DFT results

Within vdW-DF-cx, Co3In2 (space group P-3m1) (remark: not the ground state) is found to have a net magnetic moment of 0.7 μB per atom.

ZrSiO4 (space group Cmmm) (on the lattice of TiSiO4) was studied in DFT (PBE), where its lowest optical phonon at the zone centre (negative if imaginary) equals -89.67 cm⁻¹.

ZnIn2GeO6 (space group P-6m2) (on the lattice of ZnIn2SnO6) was studied in DFT (r2SCAN), where its mean distance to the nearest neighbour equals 1.998 Å and its mean distance from the Ge site to its 5 nearest neighbours equals 1.933 Å.

Within MACE-MPA-0 (machine-learned potential), YIn2AlN4 (space group I4/mmm) is found to have a shear modulus (Hill average) of 93.98 GPa, a Young's modulus (Hill average) of 239.0 GPa, an elastic constant C11 of 253.1 GPa, an elastic constant C12 of 110.7 GPa, an elastic constant C13 of 133.1 GPa and an elastic constant C33 of 331.4 GPa.

Within rev-vdW-DF2, Mn2P2S3Se3 (space group R3) (+2% biaxial strain in the (0001) plane) is found to have a volume of 22 Å³ per atom.

Experiment gives SrRuO3 (Pnma) a volume of 12.08 Å³/atom (diffraction). tetragonal SrRuO3 (space group I4/mcm) was studied in DFT (PBE), where its volume equals 12 Å³ per atom.

Eu2ZnGa6Pb4 (space group I4/mmm) was studied in PBE+U, where its net magnetic moment equals 1.1 μB per atom.

Within DFT (PBEsol), Co3Cu3In2Bi2 (space group Pmm2) is found to have a formation energy of 0.3 eV per atom.

PbHg4SeTe4 (space group R3m) was studied in MACE-MPA-0 (machine-learned potential), where its volume equals 38 Å³ per atom.

Within DFT (r2SCAN), CsK (space group Pm-3m) (remark: without LO-TO splitting) is found to have a highest zone-center phonon frequency of 54 cm⁻¹.

MgZn3O4 (space group I-42m) (-1.5% biaxial strain in the (001) plane) was studied in rigid-ion Morse (force field), where its energy relative to the unstrained cell equals 1.344 meV/atom and its mean in-plane stress, positive in tension equals -1.266 GPa.

Pt4Ni4GeSi7 (space group Pm) (-3.6% biaxial strain in the (001) plane) was studied in DFT (PBE), where its density of states within about 0.4 eV of the Fermi level equals 0.315 states/eV per atom, its energy relative to the unstrained cell equals 37.04 meV/atom and its mean in-plane stress, positive in tension equals -12.09 GPa.